DFT results

[PBEsol] In₄AsNSb₂ in Pm: bulk modulus = 55 GPa
[vdW-DF2] Al₄IrRh in P4/mmm, Rh-site Mn (Mn_Rh), substituted fraction x = 1/4 (remark: doubtful: it includes the strain energy of another functional's geometry): substitution energy = 1.02 eV
[r²SCAN] A15 InNb₃, In-site vanadium, 25% V doping: lattice constant a = 5.276 Å, mean distance from the doped site to its 12 nearest neighbours = 2.854 Å, change in volume per atom = -1.867 %
[LDA] Ti₅Ge₂Sb in I4/mcm, neutral Sb antisite on the Ge site (Sb_Ge), 32-atom supercell: density of states within about 0.4 eV of the Fermi level = 0.991 states/eV per atom
[MACE-MPA-0 (machine-learned potential)] MoTa₂ in P3̄m1: volume = 17.3 Å³ per atom
[PET-OMat-S (machine-learned potential)] V₄O₂HF₇ in P1: elastic Debye temperature = 443.5 K
[r²SCAN] LaRu2NiGa4 in R-3m, (10-10) surface, 4.8 Å film: density of states within about 0.2 eV of the Fermi level = 0.729 states/eV per atom
[LDA] Zn₂Cd₃Mg₃Se₈ in P4̄, neutral Cd monovacancy (V_Cd) (site 2 of 2), 32-atom supercell (remark: doubtful: the moment doesn't fit the electron count, so bands are partly filled on this k-mesh): net spin moment of the cell = 1.179 μB, largest spin moment on one atom = 0.283 μB
[HSE12s] rutile PbO₂: calculated gap between filled and empty levels = 0.119 eV
[optB86b-vdW] RhNiGe in F-43m: density of states within about 0.4 eV of the Fermi level = 0.491 states/eV per atom
[HISS] Al₄CoIr₅, thin (110)-oriented layer, ca. 8 Å thick: net magnetic moment = 0.34 μB per atom
[rVV10] ε-InSe in P6̄m2, In-site Re (Re_In) (site 2 of 2), substituted fraction x = 1/16 (remark: doubtful: the moment doesn't fit the electron count, so bands are partly filled on this k-mesh): calculated gap between filled and empty levels = 0.000 eV
[HSE03] MgPSe₃, free-standing 2D crystal: electron affinity = 3.62 eV
[N12-SX] Al₃InP₂Sb₂(112̄0) surface in R3m, film thickness 8.4 Å: calculated band gap = 1.58 eV
[r²SCAN] Al₇Ag₂CaSr₂ in C2/m, neutral Sr monovacancy (V_Sr), 36-atom supercell: density of states within about 0.4 eV of the Fermi level = 0.396 states/eV per atom
[HSE06] Al₂GaAs₃(101̄0) surface in P6₃mc, film thickness 6.9 Å: calculated smallest direct gap = 2.047 eV
[HSE06] La₂Mg(001) surface in Cmcm, film thickness 8.6 Å (remark: doubtful: it includes the strain energy of another functional's geometry): surface energy = 0.82 J/m²
[PBEsol] U2Rh2In in P4/mbm, (100) surface, 11.3 Å film: mean distance to the nearest neighbour = 2.738 Å, distance between the film's outermost nuclei = 9.753 Å, shortest distance between two atoms = 2.691 Å
[HSE12] Ti3AlC2 in P63/mmc, Pt substituting for Al, 1 in 8: density of states within about 0.4 eV of the Fermi level = 0.242 states/eV per atom
[LDA] Sn₆SSe₅(010) surface in C2/m, film thickness 6.3 Å: work function = 4.53 eV
[optB88-vdW] Zr₂HfS₆ in P3̄m1, neutral S monovacancy (V_S) (next to 3 Hf, 3 S and 1 Zr), 36-atom supercell: calculated widest gap near the Fermi level = 0.688 eV, calculated gap between filled and empty levels = 0.000 eV
[r2SCAN+D3(BJ)-ATM] In₂Si₂O₇ in Fd3̄m: calculated widest gap near the Fermi level = 2.709 eV, calculated gap between filled and empty levels = 2.709 eV
[r2SCAN+D3(BJ)] PbYb in P4/mmm (remark: doubtful: it includes the strain energy of another functional's geometry): formation energy = -0.72 eV per atom [observed: formation enthalpy -130 kJ/mol (300 K, direct synthesis calorimetry)]
[PBEsol] SrCuMnSe3 in Cmcm: density of states within about 0.4 eV of the Fermi level = 0.361 states/eV per atom, spin polarisation near the Fermi level = 76.24 %, largest spin moment on one atom = 3.832 μB